Computed values

tetragonal Ga₂AgLiTe₄ [I4̄, No. 82]
functional: r2SCAN+rVV10
net moment: 0.00 μB per atom

tetragonal Cr₂La₃N₆ [I4/mmm, No. 139], non-spin-polarized
functional: r2SCAN meta-GGA
bulk modulus: 167 GPa

orthorhombic CuFeO₅As [Pnnm, No. 58]
functional: r2SCAN meta-GGA
energy of formation: -1.31 eV per atom

strontianite (SrCO3) [Pnma]
functional: HSE06 hybrid DFT
theoretical least direct gap: 6.47 eV

tetragonal VCa₂O₃Cl [P4/nmm, No. 129]
functional: r2SCAN meta-GGA
net moment: 0.00 μB per atom

cubic Fe₄HfY [F4̄3m, No. 216]
functional: DFT (PBE)
volume: 15.1 Å³ per atom

tetragonal Fe₂Mn₅S₈ [I4̄m2, No. 119]
functional: r2SCAN+rVV10
net moment: 0.33 μB per atom

tetragonal Tc₂TiBa₃O₉ [P4/mmm, No. 123]
functional: r2SCAN meta-GGA
energy of formation: -2.75 eV per atom

rhombohedral Ge₄P₃H₇ [R3, No. 146], start: HSE06
functional: G₀W₀@HSE06
least direct gap by G0W0 from HSE06: 5.03 eV
excess of the least direct gap over the band gap by G0W0 from HSE06: 0.18 eV

Cr2V3Se6 [R3]
functional: HSE06 hybrid DFT
theoretical band gap: 1.02 eV

CaSnO3 [Pnma]
functional: GLLB-SC
theoretical excess of the least direct gap over the band gap in GLLB-SC: 0.06 eV

trigonal SnGaBaH [P3m1, No. 156]
functional: HSE06 hybrid DFT
energy of formation: -0.58 eV per atom

tetragonal ZnNi₉Ta₂ [I4/mmm, No. 139]
functional: r2SCAN meta-GGA
energy of formation: -0.30 eV per atom

monoclinic MoCoCl₆ [C2, No. 5]
functional: r2SCAN+U
density: 2.97 g/cm³
energy above competing phases: 4 meV/atom

orthorhombic AuKO [Imma, No. 74]
functional: HSE06 hybrid DFT
theoretical band gap: 2.85 eV

monoclinic Nb₃Cl₇ [Cm, No. 8]
functional: HSE06 hybrid DFT
theoretical band gap: 0.83 eV

tetragonal CdCu₂Cl₄ [I4̄, No. 82]
functional: r2SCAN+rVV10
energy of formation: -0.90 eV per atom

marcasite-type FeSe₂ [Pnnm, No. 58]
functional: DFT (PBE)
energy of formation: -0.36 eV per atom
experimental value: formation enthalpy -109 kJ/mol, or -0.376 eV per atom (give or take 0.052, at 298 K)

hexagonal TlF [P6₃/mmc, No. 194]
functional: r2SCANh
volume: 21.4 Å³ per atom
experimental value: TlF (Pma2): volume 21.63 Å³/atom (diffraction)

orthorhombic Ga₂CoMg [Pnma, No. 62]
functional: r2SCAN meta-GGA
volume: 15.1 Å³ per atom

orthorhombic C₈O₄Se₂ [Pnnm, No. 58]
functional: r2SCAN+D4
density: 2.54 g/cm³
energy above competing phases: 592 meV/atom

LuCoNi2B2 [P6/mmm]
functional: r2SCAN meta-GGA
energy of formation: -0.50 eV per atom

monoclinic HfNaON [P2₁/m, No. 11]
functional: r2SCAN+rVV10
volume: 12.4 Å³ per atom

tetragonal NiLaBaO₄ [I4mm, No. 107]
functional: r2SCAN meta-GGA
remark: the crystal is unstable
energy to give off O2: 2.31 eV per molecule

triclinic ReNF₅ [P1̄, No. 2], scheme: MBD-FI, parts: molecules
functional: PBE+MBD-FI
volume in PBE+MBD-FI: 15.67 Å³ per atom
lattice energy in PBE+MBD-FI: 78.0 kJ/mol

tetragonal Co₄NaS₄ [I4/m, No. 87]
functional: DFT (PBE)
density: 4.58 g/cm³
energy above competing phases: 84 meV/atom
cohesive energy: 4.21 eV/atom
states at Fermi level: 0.72 per eV per atom

monoclinic Ga₃FeO₆ [Pm, No. 6]
functional: r2SCAN meta-GGA
volume: 11.2 Å³ per atom

tetragonal Sn₄CoMn [P4/nbm, No. 125]
functional: r2SCAN meta-GGA
density: 8.14 g/cm³
cohesive energy: 3.45 eV/atom
states at Fermi level: 0.37 per eV per atom

monoclinic W₂O₅ [C2/c, No. 15]
functional: r2SCAN meta-GGA
net moment: 0.00 μB per atom

orthorhombic SrI₂ [Pca2₁, No. 29]
functional: r2SCAN+rVV10
volume: 41.8 Å³ per atom
experimental value: SrI2 (Pbca): volume 41.18 Å³/atom (diffraction)

cubic GaCrVZr [F4̄3m, No. 216]
functional: r2SCAN+rVV10
energy of formation: -0.31 eV per atom

orthorhombic Al₃BO₆ [Pmn2₁, No. 31]
functional: r2SCAN+U
volume: 8.4 Å³ per atom